DFT results

r2SCAN+U predicts that Ag5Fe2F12 (silver iron fluoride) (C2/m, no. 12) has a V/N of 14.5 Å³/atom.
r2SCAN+rVV10 gives VF5 (vanadium(V) fluoride) (P2_12_12_1, no. 19) a V/N of 12.5 Å³/atom. Measurements on VF5 (Pnma) find a volume of 14.16 Å³/atom (diffraction).
r²SCAN predicts that Y2Zr5Ir3 (Cmc21) has a V/N of 21.9 Å³/atom.
r²SCAN gives LiBF4·H2O (Pnna) a V/N of 9.3 Å³/atom.
r2SCAN+rVV10 gives KHg2InBr8 (P-1) a V/N of 32.3 Å³/atom.
r²SCAN gives Sc4MgPt5 (P4/mmm) a V/N of 17.3 Å³/atom.
r²SCAN gives intermetallic Y3Au3Ga8 (C2/m, no. 12) a V/N of 19.0 Å³/atom.
r²SCAN gives CaPt2As2 (calcium platinum arsenide) (P4/nmm, no. 129) a V/N of 19.3 Å³/atom.